First-principles data

1. Sr3As8P6 in P2_1/c, no. 14: r2SCAN+rVV10 volume 24.8 A^3/atom
2. ZrTaB4 in P6/mmm, no. 191: r2SCAN volume 9.7 A^3/atom
3. alpha-tin monosulfide: vdW-DF3-opt2 volume 24.4 A^3/atom [measured: volume = 24.54 Å³/atom (diffraction)]
4. SrPd2Ga3 in P6/mmm, no. 191: r2SCAN+rVV10 volume 18.4 A^3/atom
5. Pd3H4 in R-3m, no. 166: r2SCAN+rVV10 volume 8.6 A^3/atom
6. Tl2ZnAlTe5 in Imm2, no. 44: r2SCAN+rVV10 volume 32.1 A^3/atom
7. RbGeF3 in R3m, no. 160: r2SCAN volume 19.8 A^3/atom
8. KSnAs in P63mc: r2SCAN+rVV10 volume 31.0 A^3/atom [measured: volume = 31.21 Å³/atom (diffraction)]
9. LaZn2Tl2 in I4/mmm, no. 139: r2SCAN volume 23.7 A^3/atom
10. MgRu2P2 in I4/mmm: r2SCAN volume 14.8 A^3/atom
11. CaCu2O2 in I4_1/amd, no. 141: HSE06 volume 13.3 A^3/atom
12. Sc4RuCd5 in P4/m: r2SCAN volume 20.6 A^3/atom
13. GaAl6 in R-3m: r2SCAN volume 16.0 A^3/atom
14. Ba4ZrO6 in R-3c, no. 167: r2SCAN volume 18.4 A^3/atom
15. LuTa2B6 in P6/mmm, no. 191: r2SCAN volume 9.6 A^3/atom
16. Ag7Sn in P-6m2, no. 187: r2SCAN volume 18.0 A^3/atom
17. RbAgAu in P4/nmm, no. 129: vdW-DF3-opt2 volume 29.8 A^3/atom
18. monazite-type bismuth phosphate in P2_1/c, no. 14: PBEsol volume 12.3 A^3/atom [measured: BiPO4 (P21/m): volume = 13.44 Å³/atom (diffraction)]
19. Ca2AsI in R-3m: r2SCAN+rVV10 volume 30.4 A^3/atom [measured: volume = 31.10 Å³/atom (diffraction)]
20. β-AgI3O8: r2SCAN+rVV10 volume 15.6 A^3/atom [measured: volume = 16.15 Å³/atom (293 K, diffraction)]
21. CdPdIr2O6 in Cmmm: r2SCAN volume 11.6 A^3/atom
22. Ac3GaN in Pnma, no. 62: r2SCAN volume 29.4 A^3/atom
23. PdCuH2 in P-4m2, no. 115: r2SCAN volume 8.6 A^3/atom
24. lithium bifluoride in Pmn2_1, no. 31: HSE06 volume 9.9 A^3/atom